* A15 Mo₃Al: r²SCAN+D3 volume 14.9 Å³/atom
* CoNb2O6 (Pbcn): r²SCAN+rVV10 volume 11.2 Å³/atom; vs observed: volume = 11.32 Å³/atom (diffraction)
* titanium tin carbide MAX phase: r²SCAN+rVV10 volume 14.8 Å³/atom
* Heusler Ni₂TiGa: PBE+D3 volume 12.3 Å³/atom; vs observed: volume = 12.71 Å³/atom (diffraction)
* silver tungsten oxide (Pnn2): PBE+U volume 14.4 Å³/atom
* copper(II) aluminate spinel: optB86b-vdW volume 9.6 Å³/atom; vs observed: volume = 9.40 Å³/atom (diffraction)
* β-NaFeO2-type lithium selenogallate: r²SCANh volume 23.4 Å³/atom; vs observed: volume = 22.98 Å³/atom (diffraction)
* PrLuSe₃ (Cmcm): PBE volume 26.6 Å³/atom; vs observed: volume = 25.67 Å³/atom (193 K, diffraction)